Simulation summary

Formula, Symmetry, Case, Functional, Result, expt.
Cd2SeTe, P-4m2, -, PBE+D3(BJ), formation energy -0.52 eV per atom, -
tetragonal Cu4TiS4, No. 121, -, DFT-LDA, volume 16.4 Å³ per atom, -
tetragonal TiCoGa5, No. 123, -, GGA-PBE, density of states within about 0.2 eV of the Fermi level 0.421 states/eV per atom, -
antifluorite Mg2Pb, -, at 8 GPa, r²SCAN, lattice constant a 6.512 Å; density 6.153 g/cm³; mean distance to the nearest neighbour 2.820 Å; shortest distance from Mg to its first shell of neighbours 2.820 Å; longest distance from Mg to its first shell of neighbours 2.820 Å; change in volume -13.06 %, "Mg2Pb (antifluorite, Fm-3m) at ambient pressure: a = 6.85 Å, density 5.1 g/cm³"
Ge9Si, R3m, -3.6% biaxial strain in the (0001) plane, HSE, computed smallest direct gap 1.216 eV, -
monoclinic Sc3In2Al3N8, No. 8, +2.25% biaxial strain in the (010) plane, PET-OMat-S (machine-learned potential), "energy relative to the unstrained cell 9.200 meV/atom; mean in-plane stress, positive in tension 5.533 GPa", -
tetragonal RbInS2, No. 122, at 4.5 GPa, MACE-MPA-0 (machine-learned potential), volume 27.2 Å³ per atom, RbInS2 (C2/c) at ambient pressure: volume 29.33 Å³/atom (diffraction)
orthorhombic SrSi6N8, No. 44, +1.5% shear strain between [001] and [100], PET-OMat-S (machine-learned potential), energy relative to the unstrained cell 1.100 meV/atom; shear stress 1.867 GPa, -
monoclinic SmMn4Sn6, No. 5, -, GGA-PBE, lattice constant a 11.82 Å; lattice constant b 6.893 Å; lattice constant c 6.881 Å; β of the conventional cell 125.4 °, -
monoclinic Hg4Zn4S5Se3, No. 8, -, r²SCAN, volume 23.8 Å³ per atom, -
P, -, "2D form, +0.8% biaxial strain in its plane", GGA-PBE, lowest optical phonon at the zone centre (negative if imaginary) 143.0 cm⁻¹, -
monoclinic Sn2Si4C3Ge3, No. 8, "+2.4% biaxial strain in the (010) plane, other dimensions held", r²SCAN, computed band gap 0.00 eV, -